| Formula | Symmetry | Case | Theory | Remark | Mean atomic volume [Å^3/atom] | experiment |
|---|---|---|---|---|---|---|
| GaSn<sub>2</sub>Y<sub>2</sub> | No. 71 | - | r2SCAN | - | 26 | - |
| D0a Cu<sub>3</sub>Ti | - | - | PBEsol | - | 12 | - |
| tin antimonide | No. 53 | superlattice, 2/2 stacking | HSE06 | - | 28 | SnSb (Fm-3m): volume 28.79 Å³/atom (diffraction) |
| AuPd<sub>2</sub>Zn | No. 123 | - | r2SCAN | - | 15 | - |
| CuMnNaSeTe | No. 156 | superlattice, 2/2 stacking | HSE06 | - | 24 | - |
| Cu<sub>2</sub>InSn | No. 164 | superlattice, 4/4 stacking | r2SCAN | - | 19 | - |
| BaPbTi2S6 | P4/mmm | 1 + 1 superlattice | HSE06 | - | 22 | - |
| Ba<sub>2</sub>MgS<sub>4</sub>Sr | No. 10 | - | MACE-MPA-0 (machine-learned potential) | - | 28 | - |
| CoGe<sub>6</sub>NiPdPt<sub>3</sub> | No. 6 | - | MACE-MPA-0 (machine-learned potential) | - | 15 | - |
| NbRu<sub>2</sub>Ti | No. 123 | - | r2SCAN | - | 15 | - |
| AsCuSe | No. 62 | - | MACE-MPA-0 (machine-learned potential) | - | 22 | AsCuSe (Pbcn): volume 21.29 Å³/atom (diffraction) |
| As<sub>2</sub>GaIn | No. 156 | superlattice, 1/1 stacking | HSE06 | - | 26 | - |
| L12 Co<sub>3</sub>Ti | No. 221 | - | LDA | doubtful | 11 | volume 11.80 Å³/atom (diffraction) |
| SrMgPH | P-6m2 | - | r2SCAN | doubtful: the cell's symmetry or starting geometry may have kept it from a lower structure | 18 | - |
| AuNi<sub>8</sub>Sc<sub>2</sub>Zn | No. 115 | superlattice, 2/2 stacking | PBEsol | - | 12 | - |
| CdHgSSe | No. 166 | superlattice, 4/4 stacking | r2SCAN | - | 22 | - |